Calculated properties

At the PET-OMAD-S (machine-learned potential) level, tetra-auricupride (AuCu) (-2% uniaxial strain along [100]) shows a volume of 14 Å³/atom. Measurements on unstrained AuCu (P4/mmm) find a volume of 14.39 Å³/atom (diffraction).

At the B1WC level, Cs₂AuCl (space group No. 166) shows a calculated band gap of 3.7 eV.

According to SCAN, HfAlSe (space group No. 129) has a density of states within about 0.2 eV of the Fermi level of 0.388 states/eV per atom.

According to DFT-LDA, Cs₅CuAs₂ (space group No. 166) has a hole mass (harmonic mean over directions) of 0.797 m_e and a highest zone-centre vibration of the computed cell of 276.3 cm⁻¹.

According to SCAN, YZrAg₄ (space group No. 65) has an energy of formation of -0.2 eV/atom.

According to r2SCAN meta-GGA, In4GaAsSb4 (space group Imm2) has a lattice constant a of 4.516 Å, a lattice constant b of 4.516 Å, a lattice constant c of 31.91 Å, a density of 5.567 g/cm³, a mean distance to the nearest neighbour of 2.740 Å and a shortest distance from Sb to its first shell of neighbours of 2.693 Å.

According to DFT (PBEsol), ScZr₂MgN (space group No. 123) (on the lattice of ScZr2ZnN) (remark: without LO-TO splitting) has a top optical phonon of 605 cm-1.

At the SevenNet-0 (machine-learned potential) level, ReIn (space group No. 191) shows a shear modulus (Hill average) of 13.51 GPa, a Young's modulus (Hill average) of 39.23 GPa, an elastic constant C11 of 170.7 GPa, an elastic constant C12 of 163.1 GPa, an elastic constant C13 of 93.70 GPa and an elastic constant C33 of 185.3 GPa.